magnesium nitride (Mg$_{3}$N$_{2}$) [R-3c, rhombohedral] was studied in B1WC, where its theoretical E$_{gap}$ equals 2.33 eV. When Mg3N2 (Ia-3) is measured, the band gap is 2.8 eV.

Within sX-LDA, NaBaOH [P4/nmm] is found to have a theoretical E$_{gap}$ of 2.67 eV.

BaMgAlSn2 [I-4m2] was studied in hybrid DFT (HSE06), where its theoretical E$_{gap}$ equals 0.00 eV.

La$_{2}$PdCuGe$_{2}$ [P-6m2, hexagonal] (uniaxial [1-100] strain of +2.4%) was studied in hybrid DFT (HSE06), where its theoretical E$_{gap}$ equals 0.00 eV.

TlZrS2Cl [P21/m] was studied in HISS, where its theoretical E$_{gap}$ equals 2.29 eV.

Within sX-LDA, NaInSTe [Cc] is found to have a theoretical E$_{gap}$ of 2.01 eV.

Sr3CaSe8 [P2] (+1.6% uniaxial strain along [001]) was studied in TPSSh, where its theoretical E$_{gap}$ equals 1.35 eV.

Within hybrid DFT (HSE06), BeCd$_{2}$ZnS$_{4}$ [R3m, rhombohedral] (uniaxial [11-20] strain of +1.2%) is found to have a theoretical E$_{gap}$ of 2.59 eV.

Within hybrid DFT (HSE06), ordered Ta$_{1.5}$Nb$_{2.5}$Pt [Amm2, orthorhombic] is found to have a theoretical E$_{gap}$ of 0.00 eV.

ordered Mg$_{0.25}$Cd$_{0.75}$Te [P3m1, trigonal] (cell parameters taken from MgZn$_{3}$Te$_{4}$) was studied in hybrid DFT (HSE06), where its theoretical E$_{gap}$ equals 2.33 eV.

Within DFT (PBEsol), In3NbS4 [I-43m] is found to have a theoretical E$_{gap}$ of 1.71 eV.

Cd$_{2}$MnI$_{5}$Cl [Cm, monoclinic] (uniaxial [100] strain of +1.5%) was studied in DFT (r2SCAN), where its theoretical E$_{gap}$ equals 2.18 eV.

BaSrPF [P4/nmm, tetragonal] was studied in r2SCANh, where its theoretical E$_{gap}$ equals 2.21 eV.

Within mTASK, MgCu$_{2}$SnS$_{4}$ [I-42m, tetragonal] is found to have a theoretical E$_{gap}$ of 1.29 eV. Experiment gives MgCu2SnS4 (I-42m) a band gap of 1.6 eV.

Cs2AgAs [Cmcm] (+4.5% biaxial strain in the (001) plane) was studied in MGGAC, where its theoretical E$_{gap}$ equals 1.53 eV.

ScAgSe$_{2}$ [P-42$_{1}$m, tetragonal] was studied in DD-r2SCANH, where its theoretical E$_{gap}$ equals 1.26 eV.

B$_{4}$P$_{2}$AsSb [R3m, rhombohedral] (at 3 GPa) was studied in N12-SX, where its theoretical E$_{gap}$ equals 0.84 eV.

GaAl$_{5}$As$_{6}$ [C222, orthorhombic] (cell parameters taken from GaAl$_{5}$P$_{6}$) was studied in DFT (PBEsol), where its theoretical E$_{gap}$ equals 1.14 eV.

Within hybrid DFT (HSE06), Li$_{2}$BaSnTe$_{2}$Se$_{2}$ [Fmm2, orthorhombic] (cell parameters taken from Li$_{2}$SrSnTe$_{2}$Se$_{2}$) is found to have a theoretical E$_{gap}$ of 1.74 eV.

MgAs$_{2}$ [I4$_{1}$22, tetragonal] was studied in DSH, where its theoretical E$_{gap}$ equals 1.54 eV.

AgPN$_{2}$ [I-42d, tetragonal] (at 16 GPa) was studied in DFT (LDA), where its theoretical E$_{gap}$ equals 2.40 eV.

Within hybrid DFT (HSE06), ordered Cs$_{0.5}$Rb$_{0.5}$CdP [P4mm, tetragonal] is found to have a theoretical E$_{gap}$ of 1.26 eV.

Within GW (G0W0@HSE06), Sc2AlN3 [Immm] (at 2.5 GPa) is found to have a theoretical E$_{gap}$ of 1.81 eV.

Within WC, hcp cadmium is found to have a theoretical E$_{gap}$ of 0.00 eV. Experimentally, Cd (P63/mmc) has a band gap of 0 eV (a metal, no gap).